DFT results

In2Ga2AlP5 (indium gallium aluminum phosphide) (No. 8) by GGA-PBEsol (remark: without LO-TO splitting) → highest-frequency Γ mode without LO–TO splitting 418 cm⁻¹
Cd2HgF6 (cadmium mercury fluoride) (No. 71) by PET-MAD-S 1.6 (machine-learned potential) (remark: without LO-TO splitting) → highest-frequency Γ mode without LO–TO splitting 386 cm⁻¹
MoB2 (P63/mmc) by PET-OMAD-S (machine-learned potential) (remark: without LO-TO splitting) → highest-frequency Γ mode without LO–TO splitting 751 cm⁻¹
CoNi4Si10 (cobalt nickel silicide) (No. 12) by MACE-MPA-0 (machine-learned potential) (remark: without LO-TO splitting) → highest-frequency Γ mode without LO–TO splitting 343 cm⁻¹
TiTaSi2 (R-3m) by PET-OMat-S (machine-learned potential) (remark: without LO-TO splitting) → highest-frequency Γ mode without LO–TO splitting 376 cm⁻¹
SnGe2SeTe2 (No. 156) by PET-OMAD-S (machine-learned potential) (remark: without LO-TO splitting) → highest-frequency Γ mode without LO–TO splitting 173 cm⁻¹
Fe-Co-Ni compound Fe2CoNi (No. 139) by MEAM (force field) (remark: doubtful: it relaxed to a cell whose proportions differ from the given one's by over 8%; without LO-TO splitting) → highest-frequency Γ mode without LO–TO splitting 276 cm⁻¹
Ta2WCN2 (No. 38) by GGA-PBE (remark: without LO-TO splitting) → highest-frequency Γ mode without LO–TO splitting 739 cm⁻¹
ordered AlP0.75As0.25 (No. 160) by GGA-PBE (remark: without LO-TO splitting) → highest-frequency Γ mode without LO–TO splitting 448 cm⁻¹
Lu-Pt-Ni-Bi compound Lu3Pt2NiBi3 (No. 44) by PET-OMat-S+D3(BJ) (machine-learned potential) (remark: without LO-TO splitting) → highest-frequency Γ mode without LO–TO splitting 177 cm⁻¹
Ag2Cu3Cl4Br (No. 160) by PET-OMat-S (machine-learned potential) (remark: without LO-TO splitting) → highest-frequency Γ mode without LO–TO splitting 250 cm⁻¹
BaHfTe3 (barium hafnium telluride) (No. 62) by PET-OMat-S (machine-learned potential) (remark: without LO-TO splitting) → highest-frequency Γ mode without LO–TO splitting 162 cm⁻¹
Cd2HgSeTe2 (No. 156) by Stillinger-Weber (force field) (remark: without LO-TO splitting) → highest-frequency Γ mode without LO–TO splitting 236 cm⁻¹
ordered W0.5Mo0.5N (No. 156) by GGA-PBE (remark: without LO-TO splitting) → highest-frequency Γ mode without LO–TO splitting 704 cm⁻¹
CuGaSSe (No. 9) by PET-OMAD-S (machine-learned potential) (remark: without LO-TO splitting) → highest-frequency Γ mode without LO–TO splitting 331 cm⁻¹
V2CO (No. 166) by SevenNet-l3i5 (machine-learned potential) (remark: without LO-TO splitting) → highest-frequency Γ mode without LO–TO splitting 702 cm⁻¹
ordered Cd0.25Zn0.75O (No. 8) by SevenNet-0 (machine-learned potential) (remark: without LO-TO splitting) → highest-frequency Γ mode without LO–TO splitting 509 cm⁻¹
LaCo2Ge (lanthanum cobalt germanide) (No. 166) by DFT-LDA (remark: without LO-TO splitting) → highest-frequency Γ mode without LO–TO splitting 288 cm⁻¹
Ta3WMo2 (Amm2) by EAM (force field) (remark: without LO-TO splitting) → highest-frequency Γ mode without LO–TO splitting 228 cm⁻¹
BiSb3Se3Te3 (Cm) by PET-MAD-S 1.6+D3(BJ) (machine-learned potential) (remark: without LO-TO splitting) → highest-frequency Γ mode without LO–TO splitting 193 cm⁻¹
Sn2GeSe6 (No. 162) by PET-OMAD-S+D3(BJ) (machine-learned potential) (remark: without LO-TO splitting) → highest-frequency Γ mode without LO–TO splitting 246 cm⁻¹
Sr2HfTiO6 (strontium hafnium titanium oxide) (No. 87) by GGA-PBEsol (remark: without LO-TO splitting) → highest-frequency Γ mode without LO–TO splitting 822 cm⁻¹
ordered Mg0.6Zn0.4O (No. 12) by GGA-PBE (remark: without LO-TO splitting) → highest-frequency Γ mode without LO–TO splitting 547 cm⁻¹
BiSbTe3 (No. 10) by PET-OMat-S+D3(BJ) (machine-learned potential) (remark: without LO-TO splitting) → highest-frequency Γ mode without LO–TO splitting 153 cm⁻¹; vs experiment: BiSbTe3 (alloy, R-3m): highest zone-centre phonon = 155.5 cm⁻¹ (Raman)
In4AlAs2Sb3 (No. 160) by GGA-PBE (remark: without LO-TO splitting) → highest-frequency Γ mode without LO–TO splitting 303 cm⁻¹
Ti2N2O (No. 9) by GGA-PBEsol (remark: without LO-TO splitting) → highest-frequency Γ mode without LO–TO splitting 823 cm⁻¹
ordered NiGe0.5Si0.5 (No. 26) by SevenNet-l3i5 (machine-learned potential) (remark: without LO-TO splitting) → highest-frequency Γ mode without LO–TO splitting 347 cm⁻¹
beta-tin nitride (No. 176) by PET-OMat-S (machine-learned potential) (remark: without LO-TO splitting) → highest-frequency Γ mode without LO–TO splitting 734 cm⁻¹
Al4PAs3 (Cm) by GGA-PBE (remark: without LO-TO splitting) → highest-frequency Γ mode without LO–TO splitting 402 cm⁻¹
V2MnCoSb2 (vanadium manganese cobalt antimonide) (No. 160) by PET-OMat-S (machine-learned potential) (remark: without LO-TO splitting) → highest-frequency Γ mode without LO–TO splitting 293 cm⁻¹
In3Ga2P2As3 (No. 160) by PET-OMAD-S (machine-learned potential) (remark: without LO-TO splitting) → highest-frequency Γ mode without LO–TO splitting 344 cm⁻¹
ScBiSb2Te6 (No. 6) by PET-OMAD-S+D3(BJ) (machine-learned potential) (remark: without LO-TO splitting) → highest-frequency Γ mode without LO–TO splitting 226 cm⁻¹